{"formula": "alpha-caesium antimony chloride", "sg": "P321, no. 150", "xc": "PBE0", "formation energy per atom [eV/atom]": -1.52}
{"formula": "monticellite (calcium magnesium orthosilicate)", "xc": "revTPSS", "formation energy per atom [eV/atom]": -3.02, "experiment": "formation enthalpy = -2251 kJ/mol (monticellite, 298 K)"}
{"formula": "Mo2BC", "sg": "Cmcm", "xc": "HSEsol", "formation energy per atom [eV/atom]": -0.32}
{"formula": "O21Se6Sr4V2", "sg": "Fdd2, no. 43", "xc": "MS2", "formation energy per atom [eV/atom]": -1.84}
{"formula": "delta-AsNaSe2", "xc": "vdW-DF-cx", "formation energy per atom [eV/atom]": -0.52}
{"formula": "monoclinic KClO3", "sg": "P21/m", "xc": "r2SCAN+rVV10", "formation energy per atom [eV/atom]": -0.87, "experiment": "formation enthalpy = -402 kJ/mol"}
{"formula": "spinel cadmium thioindate", "xc": "MS2", "formation energy per atom [eV/atom]": -0.64}
{"formula": "BST 50/50", "sg": "Fm-3m, no. 225", "xc": "rVV10", "formation energy per atom [eV/atom]": -3.36}
{"formula": "Ca4LaO(BO3)3", "sg": "Cm", "xc": "BEEF-vdW", "formation energy per atom [eV/atom]": -3.04}
{"formula": "NaCl-type tin monotelluride", "xc": "optB88-vdW", "formation energy per atom [eV/atom]": -0.31, "experiment": "formation enthalpy = -61.1 kJ/mol (cubic)"}
{"formula": "Cd4I3P2", "sg": "Pbca, no. 61", "xc": "LAK", "formation energy per atom [eV/atom]": -0.51}
{"formula": "AgZr2", "sg": "I4/mmm, no. 139", "xc": "GGA-PBEsol", "formation energy per atom [eV/atom]": -0.12}
{"formula": "cerium tetraboride", "sg": "P4/mbm, no. 127", "xc": "r2SCAN+D3", "formation energy per atom [eV/atom]": -0.67}
{"formula": "orthorhombic perchlorate of potash", "xc": "HSE06+D3", "formation energy per atom [eV/atom]": -0.73, "experiment": "formation enthalpy = -432.8 kJ/mol (298.15 K, evaluated thermochemical table)"}
{"formula": "trimanganese tetroxide", "sg": "I41/amd, no. 141", "xc": "r2SCAN+D4", "formation energy per atom [eV/atom]": -2.15, "experiment": "formation enthalpy = -1386.6 kJ/mol (298 K)"}
{"formula": "Cd2EuP2", "sg": "P-3m1, no. 164", "xc": "BEEF-vdW", "formation energy per atom [eV/atom]": -0.61}